1. HfTiOs$_2$P$_2$ [P$\bar{6}$2m]: r²SCAN ρ 12.83 g/cc, decomposition energy (negative if stable) 22 meV per atom, cohesive energy 6.60 eV atom⁻¹, electronic density of states at the Fermi level N(E$_F$) 0.66 per eV per atom
2. NdZnPO [R-3m]: r²SCAN enthalpy of formation -2.04 eV atom⁻¹
3. CrVO$_3$ [P2$_1$/m]: r²SCAN+U atomic volume 9.9 A^3/atom
4. CrMoO3 [R-3]: HSE06 calculated energy band gap 2.55 eV
5. LiSrFeAs$_2$ [P3m1]: r²SCAN misfit strain for the best simple symmetry-preserving match to Ni(111) 1.1 %
6. LaCoMnO$_6$ [P312]: r²SCAN (remark: the magnetic order is undecided) energy gain of the FM state over the most stable alternative spin configuration -188 meV per magnetic atom
7. Mn$_2$AsP [P$\bar{6}$m2]: r²SCAN misfit strain for the best simple symmetry-preserving match to GaAs(111) 12.4 %
8. barium zinc tungstate (Ba$_2$ZnWO$_6$) [Fm$\bar{3}$m]: r²SCAN magnetization M 0.00 μB per atom
9. Li$_2$MgF$_4$ [Imma]: r²SCAN atomic volume 10.0 A^3/atom
10. hexagonal MnNiGa [P63/mmc]: r²SCAN calculated energy band gap 0.00 eV
11. barium aluminum borate difluoride (BaAl(BO$_3$)F$_2$) [P$\bar{6}$2c]: r²SCAN calculated energy band gap 7.20 eV [expt.: optical gap 7.52 eV (UV absorption edge)]
12. YZnAsO [R$\bar{3}$m]: r²SCAN ρ 5.85 g/cc, decomposition energy (negative if stable) 9 meV per atom, cohesive energy 4.84 eV atom⁻¹
13. Ba$_2$(BO$_3$)I [P$\bar{4}$2$_1$m]: PBE enthalpy of formation -2.53 eV atom⁻¹
14. manganese(I) chloride (MnCl) [Cmcm]: r²SCAN+U+rVV10 MCIA on ZnO(0001) (mismatch ≤ 2%) 54 Å², misfit strain for the best simple lattice match to ZnO(0001) 6.7 %
15. MnFeCo$_2$ [Fm$\bar{3}$m]: r²SCAN enthalpy of formation -0.20 eV atom⁻¹
16. orthorhombic SrTcO$_3$, transition: Néel: r²SCAN linear response, Monte Carlo Néel temperature from linear-response theory 791 K [expt.: SrTcO3 (Pm-3m): Néel temperature 1023 K]
17. Ca$_2$Mg$_3$FeAs$_4$ [P3m1]: r²SCAN enthalpy of formation -0.95 eV atom⁻¹
18. Ba2YMn3O8 [P4/mmm]: r²SCAN (remark: the magnetic order is undecided) magnetization M 0.00 μB per atom
19. rocksalt lithium chloride, partner: Li(001): r²SCAN work of adhesion W$_{ad}$ on Li(001) (r2SCAN) 0.24 J m-2
20. Bi2Mn2O3Se2 [I4/mmm]: r²SCAN maximum atomic magnetic moment μ$_{max}$ 3.80 μB, saturation magnetisation μ_0M_s 0.00 T, abs(P(E$_F$)) 0.0 %, energy gain of the FM state over the most stable alternative spin configuration -226 meV per magnetic atom
21. LaMnSiF [R$\bar{3}$m]: r²SCAN atomic volume 20.0 A^3/atom
22. CaCoN [P4$_2$/mmc]: r²SCAN ρ 4.20 g/cc, decomposition energy (negative if stable) -21 meV per atom, cohesive energy 4.58 eV atom⁻¹
23. tetragonal strontium hafnium oxide [I4/mcm]: r²SCAN ρ 7.63 g/cc, decomposition energy (negative if stable) 7 meV per atom, cohesive energy 6.98 eV atom⁻¹ [expt.: SrHfO3 (perovskite): density 7.74 g/cm³ (from unit-cell volume)]
24. layered lithium chromite [R$\bar{3}$m]: r²SCAN+U maximum atomic magnetic moment μ$_{max}$ 2.41 μB, saturation magnetisation μ_0M_s 0.00 T, energy gain of the FM state over the most stable alternative spin configuration -45 meV per magnetic atom [expt.: ordered moment 2.68 μB (for Cr, neutron diffraction)]